Calculated properties

compound  symmetry  case  method  computed band gap [eV]  measured
famatinite-type In3GaAs4  I-42m  -  DFT (PBEsol)  0.00  In3GaAs4 (alloy, F-43m): band gap = 0.57 eV (13 K, photoluminescence)
Ta₅WSi₈  Amm2  -  AM05  0.00  -
Al₃B₂As₅  I4̄m2  -  SCAN  0.83  -
C40 vanadium disilicide  -  -  hybrid DFT (HSE06)  0.00  band gap = 0 eV (a metal, no gap)
Si  Ia-3  +3.6% uniaxial strain along [001], other dimensions held  GFN1-xTB (tight binding)  0.00  unstrained Si (Ia-3): band gap = 0.03 eV (far-infrared transmission)
Cu5Sn  Cmmm  at 8 GPa  GAM  0.00  Cu5Sn (phase not stated) at ambient pressure: band gap = 0 eV (metallic, no gap)
Al₄B₂N₄AsP  Cm  same cell size and shape as Ga₄B₂N₄AsP  DFT (r2SCAN)  1.11  -
β-tin(II) selenide  -  -  HSE06@PBE  0.47  SnSe (α, Pnma): band gap = 0.86 eV
In4AlP4Sb  Imm2  +3% biaxial strain in the (001) plane  LAK  0.80  -
YCuP₂Se₆  P3̄1c  -  HSE06+D3(BJ)  1.80  -
Sr₂Ca₂AsBiO  I4mm  (110) biaxial strain, ε = +1.5%  hybrid DFT (HSE06)  1.59  -
bismuthyl iodide  -  2D sheet, +0.75% in-plane biaxial strain  HSE06@PBE  2.24  -
CrPt₉Ag₂  P4/mmm  NSP calculation  HSE03  0.00  -
RbTe  P6̄2m  pressurized to 1 GPa  GLLB-SC  1.26  -
Ag₂YAsO₄  P2/m  same cell size and shape as Na₂YAsO₄  LAK  0.00  -
ZnTl₃AsSe₄  P1  (001) biaxial strain, ε = -0.5%  HSEsol  0.66  -
Cu₂SiSe₃  Cc  -2.4% equibiaxial strain in (010), other strain components zero  hybrid DFT (HSE06)  1.67  -
Hf₄InC₂Bi  P6̄m2  -  rMS-RPBEl  0.00  -
Ti₂BN  Cmcm  ε = +3% along [010], all other strain components zero  DFT (r2SCAN)  0.00  -
MgCdZn₂O₄  P3m1  -  DFT (r2SCAN)  1.00  -
C₆H₁₆B₂Cl₄N₂  P1̄  -  sX-LDA  6.91  -
HfTiGe2O8  Imm2  -  DFT (PBEsol)  1.56  -
Co₂Al₃  P6₃/mmc  pressurized to 6 GPa  DFT (PBEsol)  0.00  -
C₄H₆N₆O₃  C2/c  pressurized to 4 GPa  TASK  2.72  -
tungsten(VI) sulfide  Pbcn  -  HSE06+D3(BJ)  1.33  -
kesterite copper zinc tin sulphide  -  ε = -3.6% along [110], all other strain components zero  revM06  3.21  -
WRuCoAl  Pmmm  -  PBEsol+SOC  0.00  -
caesium calcium iodide  Cmcm  -  DFT (PBEsol)  3.35  -
W3Pb  Pm-3n  +1% biaxial strain in the (111) plane  DFT-LDA  0.00  -
K₃SeO₄F  I4/mcm  shear strain of +2.25% between the [100] and [001] directions  PBE0@PBE  6.94  -
Pb₄CdS₂Se₃  R3m  -  DFT (r2SCAN)  0.81  -
Cd₃AlGa₂Bi₃Te₃  Cm  Cm chemical order, 56% hetero-pairs  DFT (PBEsol)  0.00  -